In experiments on InP (F-43m), the density is 4.79 g/cm³ (theoretical density). In experiments on InP (P63mc), the band gap is 1.42 eV (nanostructure, 300 K, photoluminescence). According to HSE06+D3, wurtzite indium phosphide in P6$_{3}$mc, no. 186 has a calculated direct band gap of 1.66 eV, a crystal density of 4.89 g/cc and a formation energy ΔE$_{cp}$ relative to the most competing phases of 6 meV atom⁻¹.